Simulation summary

Within hybrid DFT (HSE06), a neutral interstitial Li atom in Ge1 Si11 (space group C222, no. 21) (24-site supercell) is found to have a calculated maximum gap around the Fermi energy of 1.033 eV and a calculated ε(lowest unoccupied) − ε(highest occupied) of 0.000 eV.
Within DFT (LDA), a Ca substitutional on Rb in Ba1 F6 Rb1 Rh1 (space group F4̄3m, no. 216) (sublattice concentration 1/4) (remark: doubtful: the moment doesn't fit the electron count, so bands are partly filled on this k-mesh) is found to have a calculated maximum gap around the Fermi energy of 1.774 eV and a calculated ε(lowest unoccupied) − ε(highest occupied) of 0.000 eV.
A neutral Hg interstitial in CdHg2Zn3Te6 (space group Cm) (36-atom cell) was studied in r2SCANh, where its calculated maximum gap around the Fermi energy equals 0.942 eV and its calculated ε(lowest unoccupied) − ε(highest occupied) equals 0.942 eV.
Within LC-ωPBE, chalcopyrite zinc germanium phosphide (space group I4̄2d, no. 122) is found to have a calculated maximum gap around the Fermi energy of 6.278 eV and a calculated ε(lowest unoccupied) − ε(highest occupied) of 6.278 eV. When ZnGeP2 (I-42d) is measured, the band gap is 2.1 eV (single crystal, 300 K).
Within optPBE-vdW, Hf substituting for Lu in Lu2MnSe4 (space group I41/amd) (1 in 8) (remark: doubtful: the moment doesn't fit the electron count, so bands are partly filled on this k-mesh) is found to have a calculated maximum gap around the Fermi energy of 0.414 eV and a calculated ε(lowest unoccupied) − ε(highest occupied) of 0.000 eV.
Within TASK, an O substitutional on F (site 2 of 2) in F6 Li1 V1 (space group C2/m, no. 12) (16.7% O substitution) (remark: doubtful) is found to have a calculated maximum gap around the Fermi energy of 1.860 eV.
Within GW (G₀W₀@r2SCAN), a Se substitutional on O in powellite (calcium molybdate) (sublattice concentration 1/16) is found to have a calculated maximum gap around the Fermi energy of 4.193 eV and a calculated ε(lowest unoccupied) − ε(highest occupied) of 4.193 eV. Measurements on undoped CaMoO4 (tetragonal scheelite, I41/a) find a band gap of 4.5 eV (single crystal, optical absorption).
Within DFT (PBEsol), a Ge substitutional on Te in wurtzite cadmium telluride (space group P6₃mc, no. 186) (sublattice concentration 1/18) is found to have a calculated maximum gap around the Fermi energy of 0.436 eV and a calculated ε(lowest unoccupied) − ε(highest occupied) of 0.000 eV. In the lab, CdTe (P63mc) shows a band gap of 1.47 eV (film, UV-Vis absorption).